## cubic perovskite SrTiO3
DFT-PBE results
formation energy: -3.16 eV per atom
experiment: formation enthalpy = -1671 kJ/mol (298 K, Kubaschewski's thermochemical tables)

## NiFe [R-3m], uniaxial strain ε = +1% along [0001]
MACE-MPA-0 (machine-learned potential) results
volume: 11.5 Å³ per atom
experiment: unstrained NiFe (P4/mmm): volume = 11.49 Å³/atom (diffraction)

## ZrAlC2 [P4/mmm]
PET-OMat-S (machine-learned potential) results
bulk modulus: 182 GPa

## LaNi2Si2 [I4/mmm], at 3 GPa
DFT-PBE results
remark: doubtful
lattice constant c: 9.591 Å
experiment: LaNi2Si2 (BaAl4 type, I4/mmm) at ambient pressure: a = 4.111, c = 9.69 Å

## In2AsBi [P-4m2]
DFT-r2SCAN results
volume: 26.5 Å³ per atom

## ScTaMn4 [P-6m2], (0001)-plane biaxial strain: +2.4%
r2SCAN+rVV10 results
density of states within about 0.4 eV of the Fermi level: 1.228 states/eV per atom

## ordered AgIn0.5Ga0.5Se2 [I-4]
DFT-PBE results
remark: doubtful: the gap is so narrow that the bands may be crossed or inverted
calculated band gap: 0.07 eV
experiment: AgIn0.5Ga0.5Se2 (alloy, I-42d): band gap = 1.4 eV (optical transmission edge)

## Ni2CuSn [F-43m]
WC results
volume: 12.9 Å³ per atom
experiment: Ni2CuSn (Fm-3m): volume = 13.05 Å³/atom (diffraction)

## CuPt-ordered In2SbAs [R3m]
DFT-PBE results
volume: 33.5 Å³ per atom

## PbAl2HfO6 [Imm2]
MACE-MPA-0+D3(BJ) (machine-learned potential) results
remark: without LO-TO splitting
highest zone-center phonon: 753 cm⁻¹

## Pt2Al3 [P-3m1], at 4 GPa
DFT-r2SCAN results
volume: 15.6 Å³ per atom

## ordered Mo0.5W0.5PI [P-6m2], 1 GPa
PBE+D3(BJ) results
change in volume: -1.366 %

## HfC [Fm-3m], using the TaC cell parameters
MS2 results
density of states within about 0.2 eV of the Fermi level: 0.129 states/eV per atom

## MoSe2, sheet, -1.5% biaxial strain in its plane
DFT-HSE06 results
calculated smallest direct gap: 2.090 eV

## SnPbGe2 [R3m]
revPBE+SOC results
volume: 32.7 Å³ per atom

## YSc2InN4 [I-4m2], uniaxial strain ε = -2% along [001]
DFT-PBEsol results
lattice constant a: 4.653 Å
lattice constant c: 9.056 Å
density: 5.922 g/cm³
mean distance to the nearest neighbour: 2.215 Å
shortest distance from In to its first shell of neighbours: 2.328 Å
longest distance from In to its first shell of neighbours: 2.359 Å

## InGaPAs [Cm], +1.5% uniaxial strain along [010]
revPBE results
calculated band gap: 0.56 eV

## ordered Al0.75In0.25As [P-43m], uniaxial strain ε = +1% along [110]
DFT-PBE results
volume: 25.0 Å³ per atom

## LaVTaO6 [P312]
PET-OMat-S (machine-learned potential) results
volume: 13.7 Å³ per atom

## ThSbS [P4/nmm]
DFT-PBEsol results
bulk modulus: 94 GPa

## Fe [I4/mmm], under +6.75% shear between [100] and [001]
MEAM (force field) results
remark: doubtful
energy relative to the unstrained cell: 13.81 meV/atom
shear stress: 5.561 GPa

## Rb4PtPdF12 [R-3m], (0001)-plane biaxial strain: -0.8%
DFT-PBE results
volume: 18.9 Å³ per atom

## antiperovskite Mn3AlC, using the Mn3ZnC cell parameters
DFT-PBE results
magnetic moment: 0.85 μB per atom
experiment: unstrained Mn3AlC (cubic perovskite, Pm-3m): saturation moment per atom = 0.75 μB

## Ba3SeTe2 [P-6m2]
DFT-PBE results
bulk modulus: 30 GPa